Calculated properties

[HSEsol] Rb2PtBr5 [I4/mmm]: total magnetic moment per atom = 0.00 μB/atom
[r²SCAN] Pt₅Si₂ (platinum silicide) [R3̄m]: density ρ = 15.47 g/cm^3, cohesive energy per atom = 6.04 eV/atom, electronic density of states at the Fermi level N(EF) = 0.33 per eV per atom
[r²SCAN] ScNiIr₂B (scandium nickel iridium boride) [P4/mbm]: rigidity modulus = 99.3 GPa, tensile modulus = 261 GPa
[PBE] LiScS₂ (lithium scandium sulfide) [R3̄m]: total magnetic moment per atom = 0.00 μB/atom
[r²SCAN] Sc₂Th₂Sn₂O₃ (scandium thorium tin oxide) [I4/mmm]: rigidity modulus = 64 GPa, tensile modulus = 161 GPa
[r²SCAN] Mn5Fe4Si3 [P-3m1]: site magnetic moment (max.) = 2.96 μB, saturation magnetization = 0.60 T, abs((N_↑ − N_↓)/(N_↑ + N_↓)) at EF = 100 %
[optB86b-vdW] PtTeI₈ [C2]: density ρ = 5.93 g/cm^3
[r2SCAN+rVV10] LiAg₂TaTe₄ (lithium silver tantalum telluride) [I222]: formation energy with respect to competing phases = 54 meV per atom
[r²SCAN] NaBa₂N (sodium barium nitride) [P6₃/mmc]: cell volume per atom = 36.6 A^3/atom
[r²SCAN] LiMnF₄ (lithium manganese fluoride) [C2/m]: total magnetic moment per atom = 0.67 μB/atom
[r2SCAN+DMFT on the frontier bands at 600 K, paramagnetic] Sr₂CaRuO₆ (strontium calcium ruthenium oxide) [P2₁/c], bands: r2scan, kelvin: 600: PM-phase bandgap Eg with the frontier bands treated in DMFT = 1.6 eV, single-axis long-lived local moment of the paramagnetic phase with the frontier bands treated in DMFT = 2 μB
[HSE06] RbLiAu2S2 [Cmme]: calculated min. direct gap = 2.61 eV
[r2SCAN+rVV10] Ti6HCl12 [R-3] (remark: the magnetic order is undecided): total magnetic moment per atom = 0.05 μB/atom
[r²SCAN] nickel orthotellurate [R3]: formation enthalpy = -1.18 eV/atom [expt.: formation enthalpy -1265 kJ/mol, or -1.311 eV/atom (powder, 298 K, transpiration vapour pressure)]
[r²SCAN] LiB₃C [P4/mbm]: rigidity modulus = 64 GPa, tensile modulus = 171 GPa
[r²SCAN] Fe₅CoGe₆ (iron cobalt germanide) [P2/m]: site magnetic moment (max.) = 2.39 μB, saturation magnetization = 0.00 T, abs((N_↑ − N_↓)/(N_↑ + N_↓)) at EF = 0.0 %, energy advantage of parallel spin alignment over the best alternative arrangement = -29 meV per magnetic atom
[r2SCAN+U] Y₂FeAlO₆ (yttrium iron aluminum oxide) [P2₁/c]: formation enthalpy = -3.28 eV/atom
[r2SCAN+rVV10] 1T-tin diselenide [P3̄m1]: formation enthalpy = -0.44 eV/atom [expt.: formation enthalpy -124.7 kJ/mol (298 K)]
[r2SCAN+U] Y₃Mn₂As₂F₇ [P4mm]: cell volume per atom = 18.6 A^3/atom
[r²SCAN] Li-Eu-Ir compound LiEu₂Ir [Fm3̄m]: cell volume per atom = 22.9 A^3/atom
[r²SCAN] Cu₂ZnTcO₆ (copper zinc technetium oxide) [Cmmm]: formation enthalpy = -0.93 eV/atom
[r²SCAN] Sr₂BC₂N₂(CN) [Cmc2₁]: density ρ = 2.92 g/cm^3, formation energy with respect to competing phases = 477 meV per atom, cohesive energy per atom = 5.61 eV/atom
[HSE06] kieserite (MgSO₄·H₂O): formation enthalpy = -1.74 eV/atom [expt.: formation enthalpy -382.9 kcal/mol for MgSO4(H2O)1 (298 K, crystalline)]
[HSE06] Pb₇Th₃Si₆O₂₅ [P1]: calculated min. direct gap = 4.29 eV